Calculated properties

| Crystal | Symmetry | Case | Method | Volume [Å³ per atom] | observed |
|---|---|---|---|---|---|
| ordered Mg₀.₂₅Cd₀.₂₅Zn₀.₅S | No. 160 | under biaxial strain of +1.5% in the (0001) plane | PET-OMAD-S (machine-learned potential) | 21.8 | - |
| BiIn₂SbO₈ | No. 71 | - | DFT (r2SCAN) | 12.9 | - |
| Np | No. 129 | under biaxial strain of +2.4% in the (001) plane | DFT (r2SCAN) | 18.6 | unstrained Np (Pnma): volume 19.22 Å³/atom (diffraction) |
| Bi₂TeO₆ | No. 41 | - | PET-OMat-S (machine-learned potential) | 14.1 | - |
| ZrBa₂GeO₆ | No. 139 | - | hybrid DFT (HSE06) | 13.1 | - |
| Ag₃AsSe₃ | No. 161 | under biaxial strain of +1.5% in the (0001) plane | DFT (r2SCAN) | 24.0 | unstrained Ag3AsSe3 (R3c): volume 23.06 Å³/atom (diffraction) |
| GaNbZrC | No. 156 | - | DFT (r2SCAN) | 15.6 | - |
| SnCdSeTe | No. 119 | - | DFT-PBEsol | 26.6 | - |
| LiBaSbICl5 | P1 | - | PET-OMat-S (machine-learned potential) | 32.0 | - |
| Mg6PbO8 | Fm-3m | - | MACE-MPA-0 (machine-learned potential) | 11.1 | - |
| Ag5Cu3 | P2/m | - | N12 | 15.1 | - |
| CHCl₃ | No. 173 | external pressure of 3 GPa | PET-OMat-S+D3(BJ) (machine-learned potential) | 17.0 | - |
| CdI2-type SiS2 | P-3m1 | - | r2SCAN+D3(BJ) | 18.0 | SiS2 (I-42d): volume 21.34 Å³/atom (diffraction) |
| Cu₂MgBaP₂ | No. 164 | under biaxial strain of +3% in the (101̄0) plane | SevenNet-0 (machine-learned potential) | 19.6 | - |
| PbRhSc₃Y₃Si | No. 174 | under biaxial strain of -2.4% in the (0001) plane | DFT (r2SCAN) | 23.5 | - |
| Cu₃NiCo | No. 44 | - | DFT-PBEsol | 10.9 | - |
| ordered In₀.₇₅Al₀.₂₅P₀.₅Sb₀.₅ | No. 8 | - | PET-MAD-S 1.6 (machine-learned potential) | 28.5 | - |
| ordered Hf₀.₅Ti₀.₅Zr₂Si₂ | No. 83 | - | DFT (r2SCAN) | 18.1 | - |
| CdHg3Te4 | I-42m | - | r2SCAN+rVV10 | 34.7 | - |
| bromoform (CHBr3) | P63 | - | PET-OMat-S+D3(BJ) (machine-learned potential) | 24.1 | - |
| Cu₄Ti₃ | No. 139 | uniaxial strain ∥ [110]: -1.5% | PET-OMat-S (machine-learned potential) | 13.9 | unstrained Cu4Ti3 (I4/mmm): volume 13.86 Å³/atom (diffraction) |
| Li₅PO | No. 123 | - | vdW-DF3-opt2 | 11.1 | - |
| Ni₂NbV₃ | No. 123 | - | DFT-PBEsol | 12.9 | - |
| Ni₄Pd₃Pt | No. 139 | under biaxial strain of -1.5% in the (001) plane | SevenNet-l3i5 (machine-learned potential) | 13.3 | - |
| AlBN₂ | No. 160 | - | PET-OMAD-S (machine-learned potential) | 8.2 | - |
| PbSnSSe | No. 59 | - | B1WC | 25.9 | - |
| MoNb₂TaS₈ | No. 25 | uniaxial strain ∥ [100]: +0.5% | r2SCAN+D3(BJ) | 19.2 | - |
| C₆Al₂Cl₁₀N₂S₄ | No. 2 | - | rVV10 | 21.6 | volume 22.63 Å³/atom (293 K, diffraction) |
| TlSe-type In₀.₅Ga₀.₅Se | No. 140 | under biaxial strain of +3.6% in the (001) plane | DFT-PBEsol | 26.0 | - |
| Pt₃V₂S₄Se₆ | No. 156 | under biaxial strain of -1.5% in the (0001) plane | rev-vdW-DF2 | 19.8 | - |
| ordered Ga₀.₆Al₀.₄As | No. 119 | under biaxial strain of -1% in the (001) plane | DFT (r2SCAN) | 22.5 | - |
| C₂₂H₁₈N₄O₆S₂ | No. 14 | uniaxial strain ∥ [100]: +1.5% | HSE06+D3 | 10.0 | unstrained C22H18N4O6S2 (P21/c): volume 9.99 Å³/atom (123 K, diffraction) |